Simulation summary

crystal & space group & system & functional & remark & result & observed \\
\hline
molybdenum (Mo) & Fd-3m, cubic & - & HSE06 & - & DOS within ~0.2 eV of EF 0.801 states/eV per atom & - \\
caesium uranate (Cs2UO4) & I4/mmm, tetragonal & - & PBEsol & without LO-TO splitting & highest optical phonon frequency at Γ 661 cm⁻¹ & - \\
Cd3 Mg1 S2 Se2 & Fmm2, orthorhombic & - & PBEsol & - & harmonic average of the effective mass of holes over crystal directions 0.323 mₑ & - \\
InAl4AsPSb3 & Cm & - & r²SCAN & - & calculated band-gap energy 1.09 eV & - \\
intermetallic FeRh2In & P4/mmm, tetragonal & spins up-up-down & PBEsol & - & DOS within ~0.4 eV of EF 0.842 states/eV per atom; spin polarization near EF -25.45 %; largest on-site spin moment 3.206 μ_B; ΔE vs. the FM-start solution -37.29 meV per Fe atom & - \\
Pb3HgZn3S7 & R3m & - & r²SCAN & - & formation energy from the elements -0.57 eV per atom & - \\
Pt2 S4 Se2 Sn1 & P3m1, trigonal & - & HSE06+D3 & - & a 3.619 Å; lattice parameter c 16.69 Å; calculated density 6.974 g cm⁻³; mean nearest-neighbour (NN) spacing 2.466 Å; shortest Sn nearest-neighbour distance 2.551 Å; maximum first-shell bond length around tin 2.646 Å & - \\
As1 Ba2 F2 Mg2 Sb1 & P4mm, tetragonal & - & PBEsol & - & average volume per atom 23.9 Å³ per atom & - \\
As2Te3 & C2/m & - & vdW-DF2 & doubtful: a label or description may not fit the structure that was computed & formation energy from the elements 0.04 eV per atom & As2Te3 (monoclinic, C2/m): formation enthalpy = -37.7 kJ/mol, or -0.0781 eV/atom (298.15 K) \\
In1 Li2 Na1 Rb4 Te4 & I-42m, tetragonal & - & r²SCAN & - & calculated band-gap energy 1.36 eV & - \\
Ge1 Si1 Y1 & Cmcm, orthorhombic & - & r²SCAN & - & DOS within ~0.2 eV of EF 0.415 states/eV per atom; VRH shear modulus G 53.54 GPa; E_Hill 132.0 GPa; Poisson's ratio (Hill) 0.233; speed of sound (longitudinal, polycrystalline) 5.534 km s⁻¹; transverse sound velocity vt of the polycrystalline aggregate 3.265 km s⁻¹ & - \\
C14H22Cl2Cu2N4O2 & P-1 & at 2 GPa & PET-OMat-S+D3(BJ) (machine-learned potential) & - & average volume per atom 8.5 Å³ per atom & C14H22Cl2Cu2N4O2 (P-1) at ambient pressure: volume = 9.98 Å³/atom (293 K, diffraction) \\
PtRhNiAl3 & P4mm & -1.2% uniaxial strain along [110] & LDA & - & calculated band-gap energy 0.00 eV & - \\
Ga7As5Sb2 & R3m & on the lattice of In7As5Sb2 & r²SCAN & - & mean nearest-neighbour (NN) spacing 2.653 Å; mean Ga-site bond distance (CN = 4) 2.704 Å & - \\
Pt2Zn4GaSi & P-6m2 & - & PBEsol & - & DOS within ~0.4 eV of EF 0.177 states/eV per atom & - \\
aluminum silicide (Al6Si5) & R-3c, rhombohedral & - & PBEsol & - & lowest q = 0 optical phonon frequency ν_opt (minus sign if imaginary) 59.77 cm⁻¹ & - \\